We ran DFT (PBEsol) on a sheet of ordered Hf₀.₅Ti₀.₅SeTe (in-plane uniaxial ε = +2.4%, ⊥ shortest lattice translation, other dimensions kept constant) and found that its theoretical band gap is 0.00 eV.
When trigonal ordered MoS₀.₂₅SeTe₀.₇₅ (space group P3m1, no. 156) ((0001)-plane biaxial strain: +3%, cell clamped out of plane) is calculated with PBE+D3(BJ) (remark: without LO-TO splitting), the top optical phonon is 383 cm-1.
We ran DFT (PBE) on orthorhombic ordered Sc₀.₇₅Al₀.₂₅N (space group Cmmm, no. 65) (remark: doubtful: the gap is so narrow that the bands may be inverted) and found that its mean electron mass is 0.21 m_e.
We ran DFT (PBE) on rhombohedral CrFe₃O₆ (space group R3, no. 146) ((0001) in-plane biaxial strain of +2%) and found that its volume is 10.3 Å³/atom.
When MgAg (space group R-3m) (-4.5% biaxial strain in the (0001) plane) is calculated with DFT (LDA) (remark: doubtful), the mean Fermi velocity is 10.67 10⁵ m/s.
When rhombohedral BFO (BiFeO₃) (space group R3c, no. 161) (without spin polarization) is calculated with DFT (PBE), the theoretical band gap is 0.00 eV.
When trigonal Br₆MnNb (space group P3̄1m, no. 162) is calculated with rev-vdW-DF2, the largest spin moment on one atom is 4.108 μB.
When NiAs-type chromium monoantimonide (space group P6₃/mmc, no. 194) (under uniaxial strain of +1% in the [112̄0] direction) is calculated with PBE+rVV10L, the net moment is 1.41 μB/atom.
When cubic perovskite AgF₃Mg is calculated with SevenNet-l3i5 (machine-learned potential), the shear modulus (Hill average) is 36.27 GPa, the Young's modulus (Hill average) is 93.98 GPa, the elastic constant C11 is 134.7 GPa, the elastic constant C12 is 47.67 GPa, the elastic constant C44 is 32.10 GPa and the Poisson's ratio (Hill average) is 0.296.
We ran PBE+D3 on 2H-carborundum (initial structure: wurtzite) and found that its shear modulus (Hill average) is 193.0 GPa, its Young's modulus (Hill average) is 447.3 GPa, its elastic constant C11 is 512.1 GPa, its elastic constant C12 is 101.9 GPa and its elastic constant C13 is 47.37 GPa. When SiC (4-layer polytype, P63mc) is measured, the Young's modulus is 440 GPa (ceramic, mixed 4H/6H, powder with 0.22 wt% O, 3.19 g/cm3). When SiC (phase not stated) is measured, the shear modulus is 192 GPa (ceramic, armour-grade tile, density 3.154 g/cm3, ultrasonic).
When orthorhombic tungsten telluride (under uniaxial strain of +2% in the [010] direction) is calculated with PBE+D3(BJ), the lattice constant a is 3.472 Å, the lattice constant b is 6.388 Å, the lattice constant c is 13.47 Å, the density is 9.761 g/cm³, the mean distance to the nearest neighbour is 2.745 Å and the shortest distance from W to its first shell of neighbours is 2.708 Å. In the lab, WTe2 (orthorhombic Td, Pmn21) shows a = 3.496, b = 6.282, c = 14.073 Å (earlier experimental lattice parameter, on the paper's own axes). In the lab, unstrained WTe2 (Pmn21) shows a density of 9.43 g/cm³.
When In3Ga3WO12 (space group R3) is calculated with DFT (LDA), the hole mass (harmonic mean over directions) is 4.535 m_e.